First-principles data

r²SCAN run on Sc4Si2N (space group I4/mmm), (001) surface finished: surface energy = 0.95 J/m²
r²SCAN+rVV10 run on Li2ReBr6 (space group C2/m), (021) surface finished: surface energy = 0.22 J/m²
QSGW with the vertex run on potassium zinc tin selenide K2ZnSnSe4 (space group I-42m, tetragonal) finished: band gap by QSGW with the vertex = 3.46 eV, least direct gap by QSGW with the vertex = 3.51 eV
r²SCAN run on Mg-Pd-Ga compound MgPd14Ga (space group P4/mmm, tetragonal) finished: magnetic moment = 0.00 μB per atom
a calculation of effective masses (r²SCAN on HSE06's structure, without spin-orbit coupling) run on yttrium(III) selenide (Y2Se3) (space group Fddd, orthorhombic) finished: mean hole mass = 0.93 mₑ, hole mass in the lightest direction = 0.85 mₑ, hole mass in the heaviest direction = 1.02 mₑ, density-of-states mass of the holes = 1.66 mₑ, holes' distance to the next band at their edge = 0.01 eV, holes' least distance to the next band, among the states near their edge = 0.00 eV
r²SCAN run on KRbTeO3 (space group P-3, trigonal) finished: volume = 21.3 Å³ per atom
r²SCAN+U run on calcium magnesium nickel oxide CaMg7Ni16O32 (space group I-42m, tetragonal) finished: volume = 10.1 Å³ per atom
r²SCAN run on scheelite-type yttrium orthovanadate finished: volume = 11.8 Å³ per atom; vs observed: YVO4 (I41/amd): volume = 13.28 Å³/atom (diffraction)
an estimate of Ce³⁺'s light (r²SCAN+U ΔSCF and a learned potential's force constants, scaled to measurement) run on K3GdBr3Cl3 (space group P21) finished: estimated energy of Ce³⁺'s 5d-4f emission = 3.44 eV
HSEsol run on magnesium beryllium tin antimonide MgBe7Sn8Sb16 (space group I-4, tetragonal) finished: formation energy = -0.05 eV per atom
r²SCAN run on MgMn6Sn6 (space group P6/mmm) finished: shear modulus = 43 GPa, Young's modulus = 105 GPa
r²SCAN run on HgAu2GeTe2Se2 (space group C2), (001) surface (remark: on (001), next to Hg and Te) finished: barrier to splitting gaseous H2 in r2SCAN = 0.601 eV, transition-state energy for splitting H2 in r2SCAN = 0.60 eV
revTPSS run on titanium rhodium germanide Ti5Rh6Ge (space group P2/m, monoclinic) finished: density = 8.99 g/cm³, states at Fermi level = 0.71 per eV per atom
r²SCAN run on YNbSi (space group P4/nmm), (001) surface finished: work function = 2.38 eV
r²SCAN run on calcium tin telluride Ca3SnTe4 (space group R-3m, rhombohedral) finished: bulk modulus = 41 GPa
HSE06 run on lithium gadolinium bromide Li3GdBr6 (space group C2, monoclinic) finished: computed least direct gap = 5.18 eV
HSE06 run on magnesium titanium vanadium oxide Mg7TiV8O16 (space group P-1, triclinic) finished: magnetic moment = 0.00 μB per atom
r²SCAN run on Er4AlS2 (space group Cmcm), (023) surface finished: surface energy = 1.07 J/m²
r²SCAN run on Cu13Si2 (space group P-1) finished: volume = 11.6 Å³ per atom
r²SCAN+rVV10 run on In2Se5 (space group C2/m) finished: formation energy = -0.43 eV per atom
r²SCAN run on Mn-Fe-Ga compound MnFeGa (space group Pnma, orthorhombic), (103) surface plane finished: surface energy = 1.66 J/m²
r²SCAN+rVV10, against HSE06's band edges run on C5H7ON3S·3H2O (space group P-1, triclinic), Sb-on-S substitution finished: defect's donor level, below the conduction-band bottom = 3.00 eV, defect's acceptor level, above the valence-band top = 2.84 eV, defect's deepest level, from the nearer band edge = 1.36 eV, peak of the defect's emission = 2.38 eV, defect's classical barrier to capture = 3.10 eV
r²SCAN+rVV10 run on Sr-Ga compound Sr2Ga (space group C2/m, monoclinic) finished: barrier to sliding = 6.30 meV/Å², barrier to sliding, at the harder gap if there are two = 6.30 meV/Å²
the study of doping limits (r²SCAN+rVV10, against HSE06's band edges) run on ordered CdTe0.5Se0.5 (space group P-4m2, tetragonal) finished: n-type doping limit below the conduction-band bottom = -0.66 eV, p-type doping limit above the valence-band top = -0.18 eV, lower doping limit = -0.66 eV
r²SCAN run on rubidium erbium copper selenide RbEr2Cu3Se5 (space group Cmcm, orthorhombic), (001) surface plane finished: surface energy = 0.39 J/m²
r²SCAN run on Ti2AsTe2 (space group R-3m, rhombohedral) finished: magnetic moment = 0.00 μB per atom
r²SCAN run on Fe-Co-In compound FeCo6In3 (space group P2_1/m, monoclinic) finished: density = 9.17 g/cm³, energy above competing phases = 154 meV/atom, cohesive energy = 3.92 eV/atom, states at Fermi level = 0.44 per eV per atom
HSE06 run on bismuth iridium sulfide BiIrS (space group P2_13, cubic) finished: formation energy = -0.41 eV per atom
PBEsol run on nickel silicide Ni7Si (space group Fm-3m, cubic), (100) surface plane finished: surface energy = 2.60 J/m²
r²SCAN+rVV10 run on In4PbBi3 (space group I4/mcm) finished: formation energy = 0.02 eV per atom
r²SCAN run on Sc-Rh-Pt compound ScRh16Pt7 (space group Cm, monoclinic) finished: density = 14.75 g/cm³, energy above competing phases = 70 meV/atom, cohesive energy = 5.58 eV/atom, states at Fermi level = 1.36 per eV per atom
r²SCAN run on pentacopper silicide (Cu5Si) (space group P-62m, hexagonal) finished: shear modulus = 46 GPa, Young's modulus = 127 GPa